Simulation summary

Q: What does DFT (r2SCAN) give for trigonal LaMgAg2In2 in No. 164?
A: The calculated VBM–CBM gap is 0.0 eV.

Q: What does HSE12s+SOC give for Ta2Ru3Al in P4/mmm?
A: The calculated VBM–CBM gap is 0.0 eV.

Q: What does revM11 give for 1T-SnSe2 in P-3m1 (+4.5% uniaxial strain along [11-20])?
A: The calculated VBM–CBM gap is 5.0 eV.
Measurements on unstrained SnSe2 (P-3m1) find a band gap of 1.02 eV.

Task: estimate the hybrid DFT (HSE06) result for orthorhombic InGa3Al2As6 in No. 25 (constrained to the InGa3Al2P6 lattice).
Answer: calculated VBM–CBM gap 1.6 eV

Q: What does vdW-DF2 give for Ge3S5Se in R3?
A: The calculated VBM–CBM gap is 0.3 eV.

Q: What does B1WC give for monoclinic FePTe in No. 14?
A: The calculated VBM–CBM gap is 1.9 eV.

Q: What does rSCAN give for Mg2TiAl in P4/mmm?
A: The calculated VBM–CBM gap is 0.0 eV.

Task: estimate the HISS result for Ni3Sn in I4/mmm (-3% biaxial strain in the (110) plane).
Answer: calculated VBM–CBM gap 0.0 eV
Experimentally, unstrained Ni3Sn (P63/mmc) has a band gap of 0 eV (a metal, no gap).